ZrTi4N5 in R-3m by DFT (PBE) → average volume per atom 10.1 Å^3/atom
zinc metasilicate (ZnSiO3) in Ibam, +1% biaxial strain in the (100) plane by DFT (PBEsol) → average volume per atom 14.1 Å^3/atom; vs lab value: unstrained ZnSiO3 (C2/c): volume = 11.05 Å³/atom (diffraction)
KAlTe2 in I4/mcm, -1% biaxial strain in the (001) plane by MACE-MPA-0 (machine-learned potential) → average volume per atom 33.2 Å^3/atom
ordered Ge0.625Si0.375 in R3m by DFT (PBEsol) → average volume per atom 21.6 Å^3/atom